Within r2SCAN+SOC, Cd2SnSiAs4 in I-42m (+3.6% uniaxial strain along [100], other dimensions held) is found to have a mean density of states in a window of roughly ±0.2 eV centred on E$_{F}$ of 0.065 states/eV per atom.
Within DFT-LDA, BiIn$_{2}$SbTe$_{6}$ in Cm is found to have a mean density of states in a window of roughly ±0.2 eV centred on E$_{F}$ of 0.131 states/eV per atom.
Pd2AuSn2 in P3m1 was studied in r2SCAN-L, where its mean density of states in a window of roughly ±0.2 eV centred on E$_{F}$ equals 0.320 states/eV per atom.
rhombohedral TiAlO3 in #148 (biaxial ε∥ = +1%, (0001) plane) was studied in r2SCAN meta-GGA, where its mean density of states in a window of roughly ±0.2 eV centred on E$_{F}$ equals 0.401 states/eV per atom, its near-E$_{F}$ spin polarization equals 100 %, its maximum site-projected spin moment equals 0.736 μ_B, its energy relative to the unstrained structure equals 2.706 meV atom⁻¹ and its average of the two in-plane principal stresses (tension taken as positive) equals 4.434 GPa.
VSnS$_{2}$Te$_{2}$ in P3m1 was studied in rVV10, where its mean density of states in a window of roughly ±0.2 eV centred on E$_{F}$ equals 0.439 states/eV per atom, its near-E$_{F}$ spin polarization equals 48.22 %, its G$_{Hill}$ equals 15.91 GPa, its modulus of elasticity (Hill average) equals 41.30 GPa, its single-crystal elastic constant C11 equals 81.47 GPa and its single-crystal elastic constant C12 equals 35.08 GPa.
Within DFT (PBEsol), Hf$_{2}$CTe in R-3m is found to have a mean density of states in a window of roughly ±0.2 eV centred on E$_{F}$ of 0.339 states/eV per atom, an avg. Fermi velocity v$_{F}$ of 3.953 10⁵ m/s, a G$_{Hill}$ of 90.60 GPa, a modulus of elasticity (Hill average) of 226.4 GPa, a single-crystal elastic constant C11 of 273.1 GPa and a single-crystal elastic constant C12 of 72.51 GPa.
Within vdW-DF-cx, V5S4 in I4/m is found to have a mean density of states in a window of roughly ±0.2 eV centred on E$_{F}$ of 0.644 states/eV per atom.
tin ditelluride (SnTe$_{2}$) in Pnnm was studied in optB88-vdW, where its mean density of states in a window of roughly ±0.2 eV centred on E$_{F}$ equals 0.288 states/eV per atom.
Within PBEsol+D3(BJ)+SOC, Ca$_{4}$In in I4/m (remark: doubtful) is found to have a mean density of states in a window of roughly ±0.2 eV centred on E$_{F}$ of 0.939 states/eV per atom.
Within LDA (VWN), Ti$_{2}$LiSb$_{3}$ in P-4m2 (constrained to the Ti$_{2}$ZnSb$_{3}$ lattice) is found to have a mean density of states in a window of roughly ±0.2 eV centred on E$_{F}$ of 0.770 states/eV per atom.
TiCu$_{5}$ in Cmmm (constrained to the TiPt$_{5}$ lattice) was studied in AM05, where its mean density of states in a window of roughly ±0.2 eV centred on E$_{F}$ equals 0.922 states/eV per atom.
Within HSE06 hybrid DFT, YFe$_{2}$Ga$_{2}$C in P4/mmm (+3% equibiaxial strain in (001)) is found to have a mean density of states in a window of roughly ±0.2 eV centred on E$_{F}$ of 0.263 states/eV per atom, an energy relative to the unstrained structure of 29.65 meV atom⁻¹ and an average of the two in-plane principal stresses (tension taken as positive) of 11.28 GPa.
Nb$_{4}$SnC$_{2}$P in P-6m2 (constrained to the Nb$_{4}$GaC$_{2}$P lattice) was studied in TM, where its mean density of states in a window of roughly ±0.2 eV centred on E$_{F}$ equals 0.395 states/eV per atom.
WC-type molybdenum phosphide ([11-20]–[0001] shear strain: +1.2%) was studied in DFT (PBEsol), where its mean density of states in a window of roughly ±0.2 eV centred on E$_{F}$ equals 0.387 states/eV per atom, its avg. Fermi velocity v$_{F}$ equals 6.274 10⁵ m/s, its energy relative to the unstrained structure equals 1.146 meV atom⁻¹ and its stress in shear equals 2.182 GPa.
Sc2TiN2 in Immm (on the lattice of Sc2ZrN2) was studied in r2SCAN+rVV10, where its mean density of states in a window of roughly ±0.2 eV centred on E$_{F}$ equals 0.607 states/eV per atom.
Within DFT (PBEsol), SrPdAg$_{4}$ in P-6m2 is found to have a mean density of states in a window of roughly ±0.2 eV centred on E$_{F}$ of 0.280 states/eV per atom, a G$_{Hill}$ of 37.34 GPa, a modulus of elasticity (Hill average) of 98.15 GPa, a single-crystal elastic constant C11 of 130.3 GPa, a single-crystal elastic constant C12 of 59.66 GPa and a single-crystal elastic constant C13 of 62.42 GPa.
Ta$_{2}$SiP$_{3}$ in P-4m2 was studied in r2SCAN meta-GGA, where its mean density of states in a window of roughly ±0.2 eV centred on E$_{F}$ equals 0.211 states/eV per atom, its orientationally averaged unscreened plasma frequency equals 3.588 eV, its bare in-plane plasma frequency ω$_{p}$,ab equals 4.140 eV, its free-carrier plasma energy in the c direction equals 2.085 eV, its orientationally averaged ρλ figure of merit equals 24.42 10⁻¹⁶ Ω m² and its ρλ figure of merit for basal-plane transport equals 18.68 10⁻¹⁶ Ω m².
EuIrCuZn in R3m was studied in PBEsol+U, where its mean density of states in a window of roughly ±0.2 eV centred on E$_{F}$ equals 0.441 states/eV per atom, its avg. Fermi velocity v$_{F}$ equals 4.658 10⁵ m/s, its near-E$_{F}$ spin polarization equals 10.12 % and its maximum site-projected spin moment equals 6.731 μ_B.
ZnTlF$_{6}$ in P-1 (constrained to the HgTlF$_{6}$ lattice) was studied in rVV10, where its mean density of states in a window of roughly ±0.2 eV centred on E$_{F}$ equals 0.835 states/eV per atom.
Within LAK, TaZr$_{2}$TiN$_{2}$ in Amm2 is found to have a mean density of states in a window of roughly ±0.2 eV centred on E$_{F}$ of 0.410 states/eV per atom.
Within rVV10, ZrTi2Se6 in R-3 (+3% biaxial strain in the (0001) plane) is found to have a mean density of states in a window of roughly ±0.2 eV centred on E$_{F}$ of 0.342 states/eV per atom, an energy relative to the unstrained structure of 14.40 meV atom⁻¹ and an average of the two in-plane principal stresses (tension taken as positive) of 3.210 GPa.
Within r2SCAN+rVV10, La$_{2}$Fe$_{2}$O$_{3}$S$_{2}$ in I4/mmm is found to have a mean density of states in a window of roughly ±0.2 eV centred on E$_{F}$ of 0.249 states/eV per atom, a near-E$_{F}$ spin polarization of -99.19 % and a maximum site-projected spin moment of 3.430 μ_B. Measurements on it find an ordered moment of 3.3 μB (anti-Sr2MnO2Mn2Sb2 type, tetragonal, for Fe, 1.8 K, neutron powder diffraction).
LaNiCuGa in R3m (+1.5% axial strain in the [1-100] direction) was studied in r2SCAN+rVV10, where its mean density of states in a window of roughly ±0.2 eV centred on E$_{F}$ equals 0.664 states/eV per atom, its avg. Fermi velocity v$_{F}$ equals 4.091 10⁵ m/s, its energy relative to the unstrained structure equals 1.489 meV atom⁻¹ and its uniaxial normal stress (compression negative) equals 1.690 GPa.
Within HSE06 hybrid DFT, V$_{4}$NiPd in Cmmm (+1.5% equibiaxial strain in (001)) is found to have a mean density of states in a window of roughly ±0.2 eV centred on E$_{F}$ of 0.652 states/eV per atom, an energy relative to the unstrained structure of 4.309 meV atom⁻¹ and an average of the two in-plane principal stresses (tension taken as positive) of 3.510 GPa.